DFT results

According to DFT (PBEsol), Pd at the Co position (Pd_Co) in orthorhombic CoCuGe2 (cobalt copper germanide) (Pmn21, #31) (25% Pd) has a lattice constant a of 3.531 Å, a lattice constant b of 5.363 Å, a lattice constant c of 5.893 Å, a mean distance from the doped site to its 10 nearest neighbours of 2.655 Å and a change in volume per atom of 3.557 %.
At the DFT-LDA level, Sn substituting for In (site 1 of 4) in In4GaAlN6 (P3m1) (6.25% Sn) shows a lattice constant a of 3.364 Å, a lattice constant c of 16.57 Å, a mean distance from the doped site to its 4 nearest neighbours of 2.063 Å and a change in volume per atom of 0.386 %.
At the DFT (PBEsol) level, tetragonal Mo-Ni compound MoNi (P4/mmm, #123) shows a lattice constant a of 2.606 Å, a lattice constant c of 3.749 Å, a density of 10.09 g/cm³, a mean distance to the nearest neighbour of 2.606 Å and a shortest distance between two atoms of 2.606 Å.
According to DFT (PBE), Mg2Zn (C2/c) has a lattice constant a of 8.918 Å, a lattice constant b of 5.298 Å, a lattice constant c of 5.955 Å, a density of 3.218 g/cm³, a mean distance to the nearest neighbour of 2.919 Å and a β of the conventional cell of 123.2 °.
According to DFT (PBE), N at the C position (N_C) in tetragonal HfC (hafnium carbide) (I4/mmm, #139) (under -0.8% of biaxial strain in the (001) plane, 1 in 16) has a lattice constant a of 3.260 Å, a lattice constant c of 4.655 Å, a mean distance from the doped site to its 6 nearest neighbours of 2.319 Å and a change in volume per atom of -0.173 %.
At the r2SCAN meta-GGA level, Se at the P position (Se_P) in tetragonal NbP (niobium phosphide) (I41md, #109) (25% Se) shows a lattice constant a of 3.365 Å, a lattice constant c of 11.55 Å, a mean distance from the doped site to its 6 nearest neighbours of 2.595 Å and a change in volume per atom of 2.657 %.
According to DFT (PBEsol), cubic RbBiO3 (rubidium bismuth oxide) (Pm-3m, #221) has a lattice constant a of 4.260 Å, a density of 7.353 g/cm³, a mean distance to the nearest neighbour of 2.307 Å and a mean distance from Bi to its 6 nearest neighbours of 2.130 Å.
According to r2SCAN meta-GGA, tetragonal Pb2CuTeO6 (I4/m, #87) has a lattice constant a of 5.411 Å and a lattice constant c of 8.850 Å.
At the DFT (PBEsol) level, In at the Sn position (In_Sn) (site 2 of 2) in monoclinic Ag-Cu-Sn compound Ag3Cu3Sn2 (Pm, #6) (12.5% In) shows a lattice constant a of 4.885 Å, a lattice constant b of 4.444 Å, a lattice constant c of 5.917 Å, a mean distance from the doped site to its 12 nearest neighbours of 2.870 Å and a change in volume per atom of -0.357 %.
At the r2SCAN meta-GGA level, alpha-B (R-3m, #166) shows a lattice constant a of 4.900 Å and a lattice constant c of 12.52 Å. Measurements on B (R-3m) find a = 4.908, c = 12.567 Å (α-rhombohedral, hexagonal axes).
According to DFT (PBE), a Sb substitutional (Sb_S) in trigonal S (P3221, #154) (1 in 27) (remark: doubtful) has a lattice constant a of 5.160 Å and a change in volume per atom of 2.758 %.
At the DFT (PBE) level, marcasite-type CuSe2 shows a lattice constant a of 5.061 Å, a lattice constant b of 6.226 Å, a lattice constant c of 3.814 Å, a density of 6.121 g/cm³, a mean distance to the nearest neighbour of 2.442 Å and a shortest distance between two atoms of 2.374 Å. As measured, it has a = 5.023, b = 6.196, c = 3.747 Å (diffraction, on the paper's own axes).
According to r2SCAN meta-GGA, Cs at the Rb position (Cs_Rb) in vacancy-ordered double perovskite Rb2SnBr6 (1 in 8) has a lattice constant a of 10.79 Å, a mean distance from the doped site to its 12 nearest neighbours of 3.845 Å and a change in volume per atom of 0.905 %.
According to DFT (PBEsol), In at the Ge position (In_Ge) (site 2 of 2) in monoclinic GeSi2N4 (Pm, #6) (1 in 4) has a lattice constant a of 7.836 Å, a lattice constant b of 2.997 Å, a lattice constant c of 7.853 Å, a mean distance from the doped site to its 4 nearest neighbours of 2.005 Å and a change in volume per atom of 3.470 %.
At the DFT (PBEsol) level, tetragonal Fe-Co-Ni compound Fe2CoNi (P4/mmm, #123) shows a lattice constant a of 2.869 Å, a lattice constant c of 5.334 Å, a density of 8.674 g/cm³, a mean distance to the nearest neighbour of 2.426 Å and a mean distance from Fe to its 14 nearest neighbours of 2.588 Å.
At the DFT (PBEsol) level, a Ni substitutional (Ni_Co) (16-fold site) in cubic Co (Fd-3m, #227) (1 in 24) shows a lattice constant a of 6.406 Å, a mean distance from the doped site to its 16 nearest neighbours of 2.691 Å and a change in volume per atom of 0.097 %.